Ba₂ZrHfO₆ (P4/mmm) by DFT (PBEsol) => formation energy -3.44 eV/atom
W6CoCu (Pm-3) by MACE-MPA-0 (machine-learned potential) => bulk modulus 244 GPa
SiGe₇ (P4̄3m), +1% biaxial strain in the (110) plane by Tersoff (force field) => lowest optical phonon at the zone centre (negative if imaginary) 155.5 cm⁻¹
TaHf₅CN₅ (P3m1) by r2SCAN meta-GGA => volume 11.6 Å³/atom
delta-MoN (P63mc), +1.5% biaxial strain in the (0001) plane by DFT-LDA => lattice constant a 5.737 Å, lattice constant c 5.537 Å, density 9.255 g/cm³, mean distance to the nearest neighbour 2.127 Å, shortest distance from N to its first shell of neighbours 2.114 Å, longest distance from N to its first shell of neighbours 2.200 Å [observed: unstrained MoN (hexagonal): density = 9.18 g/cm³ (theoretical (full) density); unstrained MoN (hexagonal, N superlattice, P63mc): a = 5.725, c = 5.608 Å]
rock-salt YSb (Fm-3m) by rev-vdW-DF2 => bulk modulus 63 GPa [observed: bulk modulus = 58 GPa (synchrotron powder X-ray diffraction under pressure)]
InBAs₂ (P4̄m2) by r2SCAN meta-GGA => bulk modulus 83 GPa
Ni4GeSi3 (R3) by PET-OMat-S (machine-learned potential) => bulk modulus 163 GPa
AlSb (R3̄m) by r2SCAN meta-GGA => density of states within about 0.2 eV of the Fermi level 0.501 states/eV per atom, mean Fermi velocity 14.03 10⁵ m/s
MnRuAs (P6̄2m) by DFT (PBEsol) => magnetic moment 1.31 μB/atom [observed: saturation moment per atom = 1.32 μB (powder, saturation magnetization)]
CrMoB₈ (C2/m) by DFT (PBEsol) => lattice constant a 7.424 Å, lattice constant b 2.889 Å, lattice constant c 7.400 Å, density 4.959 g/cm³, mean distance to the nearest neighbour 1.825 Å, β of the conventional cell 98.49 °
Ba₃TaTi₂O₉ (P4/mmm), +2.25% shear strain between [100] and [001] by r2SCAN meta-GGA (remark: doubtful) => density of states within about 0.4 eV of the Fermi level 0.193 states/eV per atom
TiCo2Nb (P4/mmm) by DFT (PBEsol) (remark: not the ground state) => magnetic moment 0.57 μB/atom
CoNi₄Si₁₀ (R3̄m), at 6 GPa by DFT (PBE) => density of states within about 0.4 eV of the Fermi level 0.227 states/eV per atom
HfTiN₂ (P3m1) by DFT (PBE) => formation energy -1.72 eV/atom
HfZr2MoC2N2 (Cm), +1.5% biaxial strain in the (001) plane by revTPSS => density of states within about 0.2 eV of the Fermi level 0.493 states/eV per atom
beta-Co by LAK => bulk modulus 184 GPa [observed: bulk modulus = 182 GPa (300 K)]
Zr₆NiTe₂ (P6̄2m), +1.2% biaxial strain in the (0001) plane by SevenNet-0 (machine-learned potential) => volume 21.6 Å³/atom
Au₈O₃S (P4̄2m) by DFT (PBEsol) => lattice constant a 4.781 Å, lattice constant c 9.784 Å, density 12.30 g/cm³, mean distance to the nearest neighbour 2.057 Å, shortest distance from S to its first shell of neighbours 2.223 Å, longest distance from S to its first shell of neighbours 2.223 Å
HgV₃O₇ (R3̄) by PBE+U => volume 13.6 Å³/atom
MgZrTiO5 (Amm2), +1.5% shear strain between [100] and [010] by DFT-LDA => hole mass (harmonic mean over directions) 2.890 m_e
BePdF₆ (R3̄), -2.4% biaxial strain in the (0001) plane by HSE06@PBE => computed band gap 3.68 eV
zinc-blende SiGe (F-43m) by r2SCAN meta-GGA => volume 21.5 Å³/atom
Fe₂Co₂Ni (R3m), -3% biaxial strain in the (0001) plane by MEAM (force field) => volume 10.9 Å³/atom
SnSiO₄ (I4₁md), -2.4% biaxial strain in the (001) plane by r2SCAN+rVV10 => electron effective mass 0.31 m_e
TiAl3-type Pd₃In (I4/mmm), started as I4/mmm (form 2) by PET-OMAD-S (machine-learned potential) => formation energy -0.47 eV/atom
h-ScN (P6₃/mmc) by GW (G0W0 from PBE) => computed smallest direct gap 2.126 eV [observed: ScN (rock-salt, Fm-3m): smallest direct gap = 2.1 eV]
BaNi2As2 (C2/m), -1.2% biaxial strain in the (001) plane by DFT (PBEsol) => density of states within about 0.2 eV of the Fermi level 0.689 states/eV per atom, energy relative to the unstrained cell 2.542 meV/atom, mean in-plane stress, positive in tension -1.666 GPa
alpha-GaPO₄, +2% biaxial strain in the (0001) plane by PBE+D3(BJ) (remark: doubtful) => hole mass (harmonic mean over directions) 5.419 m_e
LiInSe₂ (Pna2₁) by r2SCAN meta-GGA => formation energy -1.06 eV/atom
CdMnPI (Cm), +1% biaxial strain in the (001) plane by optB86b-vdW => magnetic moment 0.00 μB/atom
AgAu₂ (Immm), -3% biaxial strain in the (001) plane by DFT (PBEsol) => volume 16.6 Å³/atom